Mo8Ga41 (R-3), interstitial Li
functional: r²SCAN
remark: with one Ga atom pushed out of its site
voltage on addition of one Li atom: 0.28 V
V(host + one Li atom) − V(host): 18.1 Å^3

InBi2Te (P4/mmm), (100) surface
functional: r2SCAN+rVV10
surface energy per unit area: 0.37 J/m2

Td-NbIrTe4 (Pmn21)
functional: r2SCAN+rVV10
mass density: 8.24 g/cc
E_compound − E_competing phases: -25 meV/atom
cohesive energy (E_coh): 4.49 eV/atom
density of states at the Fermi level: 0.17 per eV per atom

CuCdAlTe3 (Cm), (100) face
functional: r²SCAN
remark: may be polar
surface energy per unit area: 0.37 J/m2

La2Rh3Al5 (Ibam)
functional: r²SCAN
V/N: 19.1 Å³/atom

Mg5HfPt6 (Cmmm), (100) face, slab: large
functional: RPBE
RPBE-calculated adsorption energy E_ads for CO: -1.335 eV

beta-MgMoO4
functional: HSE06
calculated band gap: 5.39 eV
observed: optical gap 4.97 eV (the energy at which the edge's Urbach tails converge, from 100 to 500 K, by optical absorption, on a single crystal)

BeGeN2 (Pna21), interstitial F
functional: the study of a defect (r2SCAN, against HSE06's band edges)
defect formation energy at mid-gap under the most favorable growth conditions: 5.74 eV
interstitial formation energy at mid-gap (elemental reference): 1.25 eV